DFT results

DFT (LDA) gives Ru2SrAs2 in I4/mmm, no. 139 (-1% uniaxial strain along [100]) an average volume per atom of 18.6 Å3/atom.

DFT (r2SCAN) gives β-mercuric sulfide in F-43m, no. 216 an average volume per atom of 26.3 Å3/atom. When it is measured, the volume is 25.05 Å³/atom (diffraction).

DFT (PBE) gives VTaS5 in C2/m, no. 12 a near-Fermi-level density of states (DOS, window half-width ≈ 0.4 eV) of 0.547 states/eV per atom.

DFT (PBEsol) gives Mg4PbSeTe4 in R3m, no. 160 an electron effective mass m* of 0.65 m0.

PET-OMAD-S+D3(BJ) (machine-learned potential) gives AlB5N6 in P-62m, no. 189 an average volume per atom of 9.2 Å3/atom.

r²SCAN+rVV10 predicts that rhombohedral vanadium(III) oxide has a maximum site-projected spin moment of 1.881 μ_B. In the lab, it shows an ordered moment of 1.2 μB (for V).

DFT (r2SCAN) predicts that wurtzite gallium(III) nitride in P6_3mc, no. 186 has an average volume per atom of 11.4 Å3/atom. When GaN (P63mc) is measured, the volume is 11.52 Å³/atom (diffraction).

DFT (PBEsol) predicts that Re4Y2SiGeC2 in Amm2, no. 38 has a computed bandgap of 0.00 eV.

GFN1-xTB (tight binding) predicts that Ga5AlAs6 in Cm has a G_Hill of 29.20 GPa, an E_VRH of 74.13 GPa, a ν_H of 0.270, a Vickers hardness (empirical model) of 4.408 GPa, a longitudinal sound velocity v_l (polycrystalline) of 4.376 km/s and a S-wave velocity of the polycrystalline material of 2.458 km/s.

vdW-DF2 gives PbSiCSn in P3m1, no. 156 an average volume per atom of 24.3 Å3/atom.

DFT (PBEsol) gives Zn3Cd2S3Te2 in R3m, no. 160 an average volume per atom of 24.8 Å3/atom.

AM05 gives cubic antiperovskite MgCNi3 (+1.6% uniaxial strain along [001]) a near-Fermi-level density of states (DOS, window half-width ≈ 0.2 eV) of 0.881 states/eV per atom.

DFT (PBE) predicts that GeSc2SeTe3 in Imm2, no. 44 has an electron effective mass m* of 0.46 m0.

r²SCAN+D3(BJ) gives Ta2AgLaO7 in I-4m2, no. 119 (-3% uniaxial strain along [110]) an electron effective mass m* of 0.54 m0.

GW (G0W0@PBE) gives zinc-blende aluminium phosphide a computed bandgap of 2.45 eV. Measurements on it find a band gap of 2.42 eV (cubic).

WC predicts that Nb2ZrHfO8 in P-4m2, no. 115 (remark: doubtful) has a near-Fermi-level density of states (DOS, window half-width ≈ 0.4 eV) of 0.513 states/eV per atom.

PBE+D3(BJ) gives indium monotelluride in P6_3/mmc, no. 194 (at 2 GPa) an elastic tensor component C44 of 13.72 GPa.

PBE+D3(BJ) gives GaB3N2P2 in P3m1, no. 156 a near-Fermi-level density of states (DOS, window half-width ≈ 0.2 eV) of 0.180 states/eV per atom.

PET-OMAD-S (machine-learned potential) gives Ag2Cu2SeTe in P4mm an elastic tensor component C44 of 0.67 GPa, a ν_H of 0.455, a longitudinal sound velocity v_l (polycrystalline) of 3.147 km/s, a S-wave velocity of the polycrystalline material of 0.901 km/s and a θ_D^el of 116.5 K.

DFT (PBEsol) predicts that PbGe2SiO8 in P3m1, no. 156 (remark: without LO-TO splitting) has a maximum zone-center phonon frequency (no LO-TO splitting) of 1111 cm^-1.

DFT (PBEsol) predicts that Ge7Si in P3m1, no. 156 (+1% biaxial strain in the (0001) plane) has a total energy per atom referenced to zero strain of 2.326 meV per atom and an average in-plane stress (σ_xx + σ_yy)/2 (tensile > 0) of 1.676 GPa.

PET-OMat-S (machine-learned potential) gives Zn2Mg2S3Se in P3m1, no. 156 a formation energy from the elements of -1.05 eV atom⁻¹.

HSE06@PBE gives Ga7Te10 in R32, no. 155 (at 6 GPa) a computed direct band gap of 1.505 eV.

DFT (PBEsol) predicts that InSc6N7 in R-3m, no. 166 (+3% biaxial strain in the (0001) plane) has an average in-plane stress (σ_xx + σ_yy)/2 (tensile > 0) of 12.87 GPa.